Calculated properties

silver manganese chromium fluoride (AgMnCrF6) (space group P321, trigonal) by PBE+U => cell parameter a 9.469 Å, lattice parameter c 4.761 Å
Li3PS2Se2 (space group P-42m, tetragonal), Cmm2-ordered, unlike-pair fraction 57% by PET-OMAD-S (machine-learned potential) (remark: doubtful: the cells may differ in a second way, such as a distortion that only some of them made, so their differences needn't come from the stated change) => energy relative to the Fmm2 ordering -1.810 meV atom⁻¹
MgSnO2 (space group P4mm) by LDA => cell volume per atom 16.7 Å³/atom
WMoN2 (space group Pmm2), +4.5% shear strain between [010] and [100] by PBEsol => DOS near EF (about ±0.2 eV) 0.521 states/eV per atom, mean Fermi speed 5.362 10⁵ m/s, total energy per atom referenced to zero strain 8.512 meV atom⁻¹, tangential stress 5.774 GPa
Sr2ZrPbO6 (space group P4mm) by PBE => formation enthalpy -2.42 eV/atom
orthorhombic GeS (space group Pnma), -0.5% biaxial strain in the (100) plane by LDA => electron effective mass m* 0.24 mₑ
BeSiCO (space group Amm2, orthorhombic) by PBE+D3 => hole effective mass (harmonic mean over directions) 0.823 mₑ
In2Al5 (space group R-3m), -1.2% uniaxial strain along [11-20] by PBE => cell volume per atom 19.9 Å³/atom
tungsten telluride (WTe2), atomically thin sheet, ε_biax = -0.5% in plane by r²SCAN => IP 4.85 eV
cobalt germanide (Co2Ge) (space group Pnma, orthorhombic), uniaxial strain ∥ [100]: -2.25% by PBE => net spin moment 0.38 μB/atom
intermetallic TlGaBi2 (space group P4/mmm, tetragonal) by PET-MAD-S 1.6 (machine-learned potential) (remark: doubtful: it relaxed to a cell whose proportions differ from the given one's by over 8%) => minimum optical phonon frequency ω_min at the Γ point (imaginary modes negative) 21.31 cm^-1
barium scandium tantalum oxide (Ba2ScTaO6) (space group P4/mmm, tetragonal) by MACE-MPA-0 (machine-learned potential) => cell volume per atom 14.5 Å³/atom
GePb4C (space group P3m1) by LAK => cell volume per atom 31.1 Å³/atom
Al3AsSb2 (space group P3m1), +3% biaxial strain in the (11-20) plane by PBE => cell volume per atom 29.2 Å³/atom
K8SeO3 (space group Pm-3m, cubic) by PBE => static relative permittivity 11.7
intermetallic BaLu2Ti (space group P-6m2, hexagonal), fixed BaLu2Zr cell by PBEsol => average nearest-neighbor distance 3.182 Å, mean distance d_avg of the 12 nearest atoms from the Ti site 3.276 Å
gallium arsenide (GaAs), uniaxial strain ∥ [110]: +2% by RPBE => total energy per atom referenced to zero strain 4.351 meV atom⁻¹, uniaxial tensile stress (negative in compression) 1.849 GPa
Zn4ZrSb2As2 (space group P4/mmm, tetragonal), +3% (001) biaxial strain by PBEsol => relative change in the (001) interplanar spacing -1.677 %
MoAsBr (space group P-6m2, hexagonal) by PBEsol => DOS near EF (about ±0.2 eV) 0.937 states/eV per atom
gallium scandium aluminum nitride (GaScAlN3) (space group I4mm, tetragonal) by PET-OMat-S (machine-learned potential) (remark: without LO-TO splitting) => highest Γ-point phonon frequency 698 cm^-1
zinc gallium selenide (ZnGa2Se4) (space group Aem2, orthorhombic) by PET-OMat-S (machine-learned potential) => cell volume per atom 25.2 Å³/atom
Mo, pressurized to 20 GPa by PBE => DOS near EF (about ±0.2 eV) 0.597 states/eV per atom, mean Fermi speed 8.536 10⁵ m/s, Drude plasma energy ħω_p averaged over directions 9.549 eV, mean ρ0 × λ over crystal directions 5.334 10⁻¹⁶ Ω m² [measured: Mo (Im-3m): product of resistivity and mean free path = 7.7 10⁻¹⁶ Ω m² (film, 295 K, by Fuchs' model, Fuchs-Sondheimer fit of resistivity against thickness); Mo (Im-3m) at ambient pressure: plasma energy = 7.46 eV (Drude fit by eye to infrared optical constants)]
cubic PbTiO3 (space group Pm-3m) by PBE (remark: without LO-TO splitting) => highest Γ-point phonon frequency 460 cm^-1 [measured: PbTiO3 (tetragonal perovskite, P4mm): highest zone-centre phonon = 626.8 cm⁻¹ (ceramic, 300 K, unpolarised Raman)]
CdHgBr2I2 (space group P-4m2, tetragonal) by PBE+D3(BJ) => cell parameter a 4.315 Å, lattice parameter c 11.83 Å, mass density 5.480 g/cm^3, average nearest-neighbor distance 2.742 Å, smallest first-neighbour distance of cadmium 2.804 Å, longest Cd bond length in the first coordination shell 2.804 Å
SnGe (space group F-43m), at 4.5 GPa by LDA (remark: without LO-TO splitting) => highest Γ-point phonon frequency 254 cm^-1
intermetallic LuVIn (space group Fmm2, orthorhombic), +1.5% (010) biaxial strain by PBEsol => DOS near EF (about ±0.4 eV) 0.712 states/eV per atom, maximum atom-resolved spin moment 2.131 Bohr magnetons, total energy per atom referenced to zero strain 4.759 meV atom⁻¹, average in-plane stress (tensile positive) 2.298 GPa
Sn4S5Se3 (space group Cm, monoclinic) by LDA (remark: doubtful: it includes the strain energy of another functional's geometry) => formation enthalpy -0.42 eV/atom
Mg2Cd2S3Se (space group P3m1, trigonal) by PBEsol => cell volume per atom 24.5 Å³/atom
vanadium tin platinum selenide (VSnPtSe6) (space group P3m1, trigonal) by rev-vdW-DF2 => cell parameter a 3.719 Å, lattice parameter c 16.93 Å, mass density 6.868 g/cm^3, average nearest-neighbor distance 2.596 Å
zirconium titanium oxide (Zr3TiO8) (space group Amm2, orthorhombic) by HSE06+D3(BJ)-ATM => calculated band-gap energy 4.35 eV
Sn3CO8 (space group C2, monoclinic) by RPBE (remark: doubtful: it includes the strain energy of another functional's geometry) => formation enthalpy -1.04 eV/atom
InAlB2N4 (space group Pm, monoclinic) by PBE => compression modulus 177 GPa